Simulation summary

crystal	symmetry	case	functional	remark	result	experimental value
2H-silicon carbide	No. 186	under a pressure of 12 GPa, initially wurtzite-type	Vashishta (force field)	-	enthalpy relative to the P63mc (form 1) structure -3.38 meV/atom	-
chalcopyrite zinc tin arsenide	-	at 3 GPa	revPBE	without LO-TO splitting	top optical phonon 250 cm⁻¹	-
ZnGeO2	No. 36	-	rev-vdW-DF2	-	energy of formation -1.3 eV per atom	-
Al2PAs	P-4m2	-	HSE	-	theoretical smallest direct gap 2.155 eV	-
TiZr3O8	No. 121	-2% (110) biaxial strain	GGA-PBEsol	doubtful	hole mass (harmonic mean over directions) 1.633 m_e	-
germanium nitride (Ge3N4)	No. 220	-	GGA-PBEsol	without LO-TO splitting	top optical phonon 834 cm⁻¹	Ge3N4 (Fd-3m): highest zone-centre phonon 856 cm⁻¹ (powder, Raman spectroscopy)
W2CuPt	Pmm2	-	WC	-	theoretical band gap 0.0 eV	-
TiSi2O6	No. 5	-	rigid-ion Morse (force field)	-	volume 14 Å³ per atom	-
MoTiC	No. 156	+1% [0001] uniaxial strain, lateral dimensions fixed	GGA-PBEsol	-	density of states within about 0.2 eV of the Fermi level 0.620 states/eV per atom; mean Fermi velocity 1.994 10⁵ m/s; energy relative to the unstrained cell 1.427 meV/atom; uniaxial stress, positive in tension 4.071 GPa	-
Ti3La2Li2O10	No. 139	at 4 GPa	GGA-PBEsol	-	theoretical band gap 2.0 eV	Ti3La2Li2O10 (I4/mmm) at ambient pressure: band gap 3.64 eV (powder)
HfSi4C5	No. 119	-	PET-MAD-S 1.6+D3(BJ) (machine-learned potential)	doubtful: the cell is unstable against strain in DFT	shear modulus (Hill average) 73.45 GPa; Young's modulus (Hill average) 196.3 GPa; elastic constant C11 439.6 GPa; elastic constant C12 28.79 GPa; elastic constant C13 132.2 GPa; elastic constant C33 331.3 GPa	-
Pb2HfTiO6	Pmm2	-	r²SCAN	-	volume 14 Å³ per atom	-
cubic SrRuO3	Pm-3m	at 7.5 GPa	GGA-PBE	-	net moment 0.3 μB per atom	SrRuO3 (Pnma): net moment 0.324 μB/atom (roughly, extrapolated to 0 K, by SQUID magnetometry, on a single crystal)
Pt3AlAgO8	No. 160	-	MACE-MPA-0+D3(BJ) (machine-learned potential)	-	bulk modulus 150 GPa	-
cadmium pyrophosphate (Cd2P2O7)	No. 12	lattice parameters set to Cd2V2O7 values	GGA-PBEsol	-	theoretical smallest direct gap 2.446 eV	-
VSSe	-	nanosheet, +0.5% in-plane biaxial strain	GGA-PBE	-	largest spin moment on one atom 0.922 μB; energy relative to the unstrained cell 0.440 meV/atom; mean in-plane stress, positive in tension 0.594 N/m	-